First-principles data

Task: estimate the PBE result for the Zn₂SiO₄-II(110) surface (film thickness 12.4 Å).
Answer: electron affinity (EA) 5.46 eV

Q: What does RPBE give for the orthorhombic NiPtV(010) surface (space group No. 44) (film thickness 9.1 Å) (remark: doubtful: it includes the strain energy of another functional's geometry)?
A: The surface energy is 2.70 J/m^2.

Q: What does rev-vdW-DF2 give for Al substituting for Zn (site 1 of 2) in Pb2ZnO3 (space group P4mm) (1 in 4) (remark: doubtful: the moment doesn't fit the electron count, so bands are partly filled on this k-mesh)?
A: The net magnetic moment of the simulation cell (spin only) is 0.750 Bohr magnetons and the max. atomic spin moment m_s is 0.034 Bohr magnetons.

Q: What does HSE06@PBE give for monoclinic NbTaY₂O₈ (space group No. 5)?
A: The calculated band gap is 5.64 eV.

Q: What does PBE give for the orthorhombic TiZrSi₂(010) surface (space group No. 26) (film thickness 5.2 Å)?
A: The average DOS within approximately ±0.2 eV of the Fermi level is 1.243 states/eV per atom.

Q: What does SevenNet-0 (machine-learned potential) give for monoclinic BaPbSr₂HF₇ (space group No. 6)?
A: The K_0 is 51 GPa.

Task: estimate the r²SCAN result for ferroelectric TaLiO₃ (space group No. 161).
Answer: highest Γ-point phonon frequency of the simulation cell 917.3 cm⁻¹

Task: estimate the PBEsol result for monoclinic CuCo₂ (space group No. 12).
Answer: average DOS within approximately ±0.2 eV of the Fermi level 0.885 states/eV per atom, DOS spin polarization near E_F -61.77 % and max. atomic spin moment m_s 1.631 Bohr magnetons

Task: estimate the PET-OMat-S (machine-learned potential) result for orthorhombic Ni₃Ru₂Si₁₀ (space group No. 71).
Answer: formation energy per atom -0.36 eV/atom

Task: estimate the r²SCAN result for SnGeCSi2 (space group Cm).
Answer: ρ 4.691 g cm⁻³, avg. NN distance r_NN 2.097 Å, unit cell dimension a 19.88 Å, lattice constant b 3.448 Å, unit-cell edge length c 5.523 Å and angle between the a and c axes of the conventional cell 104.0 °

Task: estimate the PBEsol result for a substitutional Sn atom in rhombohedral As (substitution level 1/32).
Answer: substitution energy 0.02 eV

Task: estimate the PBE result for B2 CoTi (space group No. 221) (remark: doubtful).
Answer: average DOS within approximately ±0.4 eV of the Fermi level 1.308 states/eV per atom, direction-averaged Drude plasma frequency 5.817 eV and mean ρ_0 × λ over crystal directions 5.241 10⁻¹⁶ Ω m²

Q: What does PBE give for Ga substituting for Ge (6-fold site) in Ge3Si3N8 (space group Imm2) (1 in 6) (remark: doubtful)?
A: The net magnetic moment of the simulation cell (spin only) is 0.124 Bohr magnetons and the max. atomic spin moment m_s is 0.018 Bohr magnetons.

Q: What does PBEsol+D3(BJ) give for orthorhombic ZnNa₂S₂ (space group No. 72) (remark: doubtful: it includes the strain energy of another functional's geometry)?
A: The formation energy per atom is -1.08 eV/atom.

Measurements on undoped ZnSe (wurtzite, P63mc) find a band gap of 2.8 eV (0 K, direct).
Q: What does PBE give for an I-on-Se substitution in wurtzite ZnSe (space group No. 186) ((0001)-oriented, in-plane biaxial strain of +2%, 1 of 18 sites doped)?
A: The calculated largest gap near E_F is 1.282 eV and the calculated energy of the lowest unoccupied state relative to the highest occupied state is 0.000 eV.

Q: What does rev-vdW-DF2 give for trigonal SnSTe (space group No. 156)?
A: The calculated band gap is 0.00 eV.

Q: What does PET-OMat-S+D3(BJ) (machine-learned potential) give for a Ga-on-Zn substitution (site 2 of 2) in tetragonal Zn₄MgO₅ (space group No. 139) (substitution level 1/20)?
A: The substitution energy is -0.09 eV.

Q: What does r²SCAN give for the rhombohedral Al₂PSb(11-20) surface (space group No. 160) (film thickness 12.4 Å)?
A: The calculated band gap is 0.89 eV.

Measurements on MoTe2 (P63/mmc) find an electron affinity of 4.14 eV (film, 5.6 nm, UPS valence edge combined with the Tauc gap).
Q: What does HSE06@PBE give for a nanosheet of hexagonal MoTe₂ (thickness of 3 layers)?
A: The electron affinity (EA) is 3.62 eV.

Task: estimate the PBEsol result for trigonal ScInCu₂O₄ (space group No. 164) (remark: doubtful).
Answer: directionally averaged hole effective mass (harmonic mean) 1.849 m0

Q: What does PBEsol give for a Bi-on-Sn substitution in rhombohedral SnCdSb₂ (space group No. 160) (substitution level 1/7)?
A: The average DOS within approximately ±0.4 eV of the Fermi level is 0.262 states/eV per atom.

Q: What does PBE0@PBE give for a nanosheet of monoclinic Bi₄S₃Se₃ (space group No. 12) (1L)?
A: The calculated band gap is 2.18 eV.

Q: What does PBE give for PbSnSTe (space group R3m) (remark: doubtful: the cell is unstable against strain in DFT)?
A: The C11 is 64.46 GPa, the C12 is 29.64 GPa, the C13 is 22.33 GPa, the C33 is 39.92 GPa and the C44 is -4.95 GPa.

Q: What does HSE06@PBE give for a nanosheet of monoclinic MoWS₃Se (space group No. 8) (thickness of 2 layers)?
A: The calculated E_g (direct) is 1.919 eV.

Experiment gives SrO (Fm-3m) an electron affinity of 1 eV.
Q: What does PBE give for the NaCl-type SrO(001) surface (film thickness 13.0 Å)?
A: The electron affinity (EA) is 1.16 eV.

Q: What does PBEsol give for a neutral Ga-on-Mg antisite in MgGaN (space group P4/nmm) (24-atom cell) (remark: doubtful)?
A: The average DOS within approximately ±0.4 eV of the Fermi level is 0.113 states/eV per atom.

Q: What does WC give for a Ti-on-Sb substitution (site 2 of 3) in a sheet of ScSb₃Se₂Te₄ (substitution level 1/6)?
A: The net magnetic moment of the simulation cell (spin only) is 0.994 Bohr magnetons and the max. atomic spin moment m_s is 0.619 Bohr magnetons.

Task: estimate the GW (G0W0@PBE) result for orthorhombic SnGeSe₂ (space group No. 31).
Answer: calculated band gap 0.83 eV

Q: What does r²SCAN give for N substituting for O in CsAlO2 (space group Fd-3m) (1 in 16)?
A: The net magnetic moment of the simulation cell (spin only) is 1 Bohr magnetons and the max. atomic spin moment m_s is 0.546 Bohr magnetons.

Task: estimate the PBE result for a nanosheet of 2H-WSSe (1L) (remark: doubtful).
Answer: electron affinity (EA) 3.94 eV

Q: What does r²SCAN give for a P-on-C substitution (site 2 of 6) in trigonal SnSi₅C₆ (space group No. 156) (substitution level 1/24)?
A: The substitution energy is 2.23 eV.

Q: What does PBE give for rhombohedral Ga₄Al₃ScS₁₂ (space group No. 146)?
A: The electron effective mass m* is 0.20 m0.